Computed values

| Formula | Symmetry | System | measured | Method | Remark | Result |
|---|---|---|---|---|---|---|
| BaO4 | P2/m | - | - | r2SCAN+D3(BJ) | - | density of states within about 0.2 eV of the Fermi energy 0.668 states/eV per atom |
| Ti2BN | Cmcm | [100], [010] shear strain component = +0.75% | - | DFT-r2SCAN | - | density of states within about 0.2 eV of the Fermi energy 0.352 states/eV per atom; strain energy per atom 0.246 meV per atom; shear stress σ_s 1.074 GPa |
| Ga2Al2N3P | P3m1 | under biaxial strain of -0.8% in the (0001) plane | - | rev-vdW-DF2 | - | density of states within about 0.2 eV of the Fermi energy 0.060 states/eV per atom; strain energy per atom 1.591 meV per atom; average in-plane stress (tensile positive) -2.476 GPa |
| gallium(II) sulfide | C2/m | - | GaS (hexagonal layered, P63/mmc): highest zone-centre phonon = 360 cm⁻¹ (300 K, Raman spectroscopy) | rVV10 | without LO-TO splitting | maximum zone-center phonon frequency (no LO-TO splitting) 350 cm-1 |